Computed values

Q: What does r2SCAN meta-GGA give for Cd5Se2Te3 [#160] (remark: without LO-TO splitting)?
A: The highest Γ-point phonon frequency is 187 cm^-1.

Q: What does r²SCAN+rVV10 give for Ge2S3Se [#6] (+2% (100) biaxial strain) (remark: without LO-TO splitting)?
A: The highest Γ-point phonon frequency is 365 cm^-1.

Task: estimate the r2SCAN meta-GGA result for K2SnH6 [#164] (remark: without LO-TO splitting).
Answer: highest Γ-point phonon frequency 1604 cm^-1

Q: What does DFT (PBEsol) give for BaIn2Ga2 [#139] (under 2 GPa pressure) (remark: without LO-TO splitting)?
A: The highest Γ-point phonon frequency is 229 cm^-1.

Task: estimate the r2SCAN meta-GGA result for Ba3SrAu2O4I2 [Cm] (remark: without LO-TO splitting).
Answer: highest Γ-point phonon frequency 586 cm^-1

Task: estimate the r2SCAN meta-GGA result for ScIrCu [#63] (remark: without LO-TO splitting).
Answer: highest Γ-point phonon frequency 257 cm^-1

Task: estimate the r2SCAN meta-GGA result for BaLaZn4 [#191] (remark: without LO-TO splitting).
Answer: highest Γ-point phonon frequency 151 cm^-1

Task: estimate the DFT (PBEsol) result for CuInGe [#216] (remark: without LO-TO splitting).
Answer: highest Γ-point phonon frequency 172 cm^-1

Task: estimate the GFN1-xTB (tight binding) result for rock-salt GaN [#225] (+4.5% (110) biaxial strain) (remark: without LO-TO splitting).
Answer: highest Γ-point phonon frequency 85 cm^-1
Measurements on unstrained GaN (F-43m) find a highest zone-centre phonon of 552 cm⁻¹.

Q: What does DFT (PBEsol) give for LuScIn4S8 [C2/m] (-1% biaxial strain in the (010) plane) (remark: without LO-TO splitting)?
A: The highest Γ-point phonon frequency is 297 cm^-1.

Task: estimate the r2SCAN meta-GGA result for CsInBr2 [R-3m] (remark: without LO-TO splitting).
Answer: highest Γ-point phonon frequency 87 cm^-1

Task: estimate the r2SCAN meta-GGA result for Mg2Pb3S4Se [#160] (remark: without LO-TO splitting).
Answer: highest Γ-point phonon frequency 345 cm^-1

Q: What does r2SCAN meta-GGA give for InAlPAs [#160] (-0.5% (0001) biaxial strain) (remark: without LO-TO splitting)?
A: The highest Γ-point phonon frequency is 420 cm^-1.

Task: estimate the r2SCAN meta-GGA result for TiV2MoO6 [#146] (+2.4% biaxial (11-20) strain at constant perpendicular cell length) (remark: doubtful; without LO-TO splitting).
Answer: highest Γ-point phonon frequency 616 cm^-1

Q: What does r2SCAN meta-GGA give for SrCaMg4Al2Sn2 [Amm2] (remark: without LO-TO splitting)?
A: The highest Γ-point phonon frequency is 319 cm^-1.

Task: estimate the HSE06 hybrid DFT result for ZrAgGa2 [#123] (remark: without LO-TO splitting).
Answer: highest Γ-point phonon frequency 220 cm^-1

Q: What does PET-MAD-S 1.6 (machine-learned potential) give for Rh2CuAl4 [#123] (remark: without LO-TO splitting)?
A: The highest Γ-point phonon frequency is 350 cm^-1.

Task: estimate the DFT (PBEsol) result for Y2Ir3Ga [R-3m] (remark: without LO-TO splitting).
Answer: highest Γ-point phonon frequency 279 cm^-1

Q: What does r2SCAN meta-GGA give for Rb2Na2ThO4 [C2/m] (remark: without LO-TO splitting)?
A: The highest Γ-point phonon frequency is 525 cm^-1.

Task: estimate the PET-OMat-S+D3(BJ) (machine-learned potential) result for MgVAsO2F8 [#8] (remark: without LO-TO splitting).
Answer: highest Γ-point phonon frequency 1084 cm^-1

Task: estimate the r²SCAN+D3(BJ) result for GaCl2I [#12] (remark: without LO-TO splitting).
Answer: highest Γ-point phonon frequency 415 cm^-1

Q: What does DFT (PBEsol) give for Sc3Co2Ga [P4/mmm] (-3.6% uniaxial strain along [001]) (remark: without LO-TO splitting)?
A: The highest Γ-point phonon frequency is 313 cm^-1.

Task: estimate the r2SCAN meta-GGA result for ZnRhF6 [#148] (+1.6% (0001) biaxial strain) (remark: without LO-TO splitting).
Answer: highest Γ-point phonon frequency 613 cm^-1

Q: What does vdW-DF-C09 give for BI3 [#176] (under 6 GPa pressure) (remark: without LO-TO splitting)?
A: The highest Γ-point phonon frequency is 704 cm^-1.

Task: estimate the r2SCAN meta-GGA result for V5Cu [Cmmm] (remark: without LO-TO splitting).
Answer: highest Γ-point phonon frequency 297 cm^-1

Task: estimate the r2SCAN meta-GGA result for InSn [#123] (remark: without LO-TO splitting).
Answer: highest Γ-point phonon frequency 81 cm^-1

Q: What does GFN1-xTB (tight binding) give for SnGe5 [#44] (remark: without LO-TO splitting)?
A: The highest Γ-point phonon frequency is 243 cm^-1.

Task: estimate the PET-OMat-S (machine-learned potential) result for FeCo2Zn [#225] (remark: without LO-TO splitting).
Answer: highest Γ-point phonon frequency 258 cm^-1

Task: estimate the DFT (PBEsol) result for SnGe3S2Se2 [R3m] (at 1.5 GPa) (remark: without LO-TO splitting).
Answer: highest Γ-point phonon frequency 253 cm^-1

Task: estimate the r²SCAN+D3(BJ) result for TiF [#166] (+1% (0001) biaxial strain) (remark: without LO-TO splitting).
Answer: highest Γ-point phonon frequency 533 cm^-1

Q: What does PET-OMAD-S (machine-learned potential) give for K3Cu3As2 [#166] (remark: without LO-TO splitting)?
A: The highest Γ-point phonon frequency is 291 cm^-1.

Q: What does SevenNet-l3i5 (machine-learned potential) give for Mg2Y [#227] (remark: without LO-TO splitting)?
A: The highest Γ-point phonon frequency is 334 cm^-1.